DFT results

With HSEsol, we obtain for Pt₃MoSe₆Te₂ in Pmm2 (cell parameters taken from W₃MoSe₆Te₂) a calculated band gap of 0.00 eV. With DSH, we obtain for C₄H₄O₂ in P1̄ a calculated band gap of 7.62 eV. With GW (G₀W₀@HSE06), we obtain for ordered Sn₀.₅Ge₀.₅O₂ in Cmmm ((100) biaxial strain, ε = +2.4%) a calculated band gap of 3.21 eV. Experimentally, Au3Cu (ordered L1_2, Pm-3m) has a band gap of 0 eV (metallic, no gap). Calculations on Au₃Cu in Pmmn with DFT-HSE06 yield a calculated band gap of 0.00 eV. With HISS, we obtain for Ba₄Sn₂Bi₅ in P2/m a calculated band gap of 0.00 eV. Calculations on Cu₂ZnSi₂ in C2/m (+2% biaxial strain in (001), no Poisson relaxation) with DFT-HSE06 yield a calculated band gap of 0.00 eV. With DFT-HSE06, we obtain for VIn2AlO6 in R3 a calculated band gap of 2.36 eV. With evGW0@PBEsol, we obtain for LiAgAl2Sn2Se8 in Imm2 a calculated band gap of 0.65 eV. With DFT-r2SCAN, we obtain for MgHg₂S₃ in Cm (Imm2 ordering) a calculated band gap of 0.94 eV. Calculations on UNi2Sn in Fm-3m with DFT-r2SCAN yield a calculated band gap of 0.00 eV. With optB88-vdW, we obtain for CIN in Pmmn (at 1.5 gigapascals) a calculated band gap of 3.45 eV. With DFT-HSE06, we obtain for Nb4Mo3Ni2 in P-3m1 (-2.25% uniaxial strain along [1-100], other dimensions held) a calculated band gap of 0.00 eV. Calculations on Nb₃Ru₃Ge₂Si in P31m with mBEEF yield a calculated band gap of 0.00 eV. Calculations on C₃₁H₁₆Br₂N₉ in P1̄ with mBEEF (remark: doubtful: the gap is so narrow that the bands may be crossed or inverted) yield a calculated band gap of 0.02 eV. Experiment gives Sr4Ti3O10 (I4/mmm) a band gap of 3.39 eV (film, 49.3 nm, in the basal plane, ellipsometry and reflectivity). With DFT-HSE06, we obtain for Sr₄Ti₃O₁₀ in I4/mmm (applied [110]–[001] shear of +3%) a calculated band gap of 3.31 eV. Calculations on C₄H₄Cl₂ in P1̄ with HSE06+D3 yield a calculated band gap of 3.68 eV.